## wurtzite AlN in P63mc, -2.25% biaxial strain in the (0001) plane
AM05 results
hole conductivity effective mass (directional harmonic mean): 0.844 m_0
elastic strain energy: 15.66 meV per atom
mean in-plane stress (negative in compression): -11.07 GPa

## rutile MgF2 in P42/mnm, +2% uniaxial strain along [001]
PBEsol+D3 results
V/N: 11.2 Å³ per atom
observed: unstrained MgF2 (P42/mnm): volume = 10.88 Å³/atom (diffraction)